1. YTiN (yttrium titanium nitride) [C2]: DFT (r2SCAN) (remark: the magnetic order is undecided) net magnetic moment μ 0.09 μB per atom
2. Ba3Cu2O5 [Immm]: DFT (r2SCAN) theoretical direct band gap 1.08 eV
3. NiV2O5 (nickel vanadium oxide) [P-1]: r2SCAN+U atomic volume 11.0 Å^3/atom
4. Ge2TcO6 [Pbcn]: hybrid DFT (HSE06) density 6.48 g/cm^3, E_compound − E_competing phases 45 meV atom⁻¹
5. Ga2GeO5 [P-1], nonmagnetic calculation: DFT (r2SCAN) formation energy per atom -1.87 eV atom⁻¹
6. Ba2CuTe3 [P21/c]: DFT (r2SCAN) formation energy per atom -1.42 eV atom⁻¹
7. MgAlNbWN4 [Pbcm]: DFT (r2SCAN) formation energy per atom -1.21 eV atom⁻¹
8. Ag6Au2Te3S [Imm2]: r2SCAN+rVV10 density 8.79 g/cm^3, cohesive energy (E_coh) 3.14 eV atom⁻¹
9. CaLa3Mn2TiNbO12 [P1]: r2SCAN+U theoretical electronic band gap 2.27 eV
10. NaCoTaO4 [C2/m]: r2SCAN+U maximum local magnetic moment 2.53 μB, net magnetization 0.00 T, lowest energy among non-FM spin configurations, referenced to FM -90 meV per magnetic atom
11. Ta3MoNi8Ga4 intermetallic [Pm-3m]: DFT (r2SCAN) density 11.18 g/cm^3, E_compound − E_competing phases 83 meV atom⁻¹, cohesive energy (E_coh) 5.17 eV atom⁻¹, DOS(EF) 0.41 per eV per atom
12. Cu3MgGe4O12 [Pmma]: r2SCAN+U shear elastic modulus 32 GPa, Young modulus 80 GPa
13. La2Ge2VN5 [Cmc21]: DFT (r2SCAN) formation energy per atom -0.91 eV atom⁻¹
14. ZrPd3 [Pm-3m]: DFT (r2SCAN) theoretical electronic band gap 0.00 eV
15. SiO2 [I-42d]: hybrid DFT (HSE06) theoretical direct band gap 7.47 eV [lab value: SiO2 (P42/mnm): optical gap = 8.75 eV (single crystal, 290 K, optical absorption threshold)]
16. TaIr intermetallic [Cmcm]: DFT (r2SCAN) net magnetic moment μ 0.00 μB per atom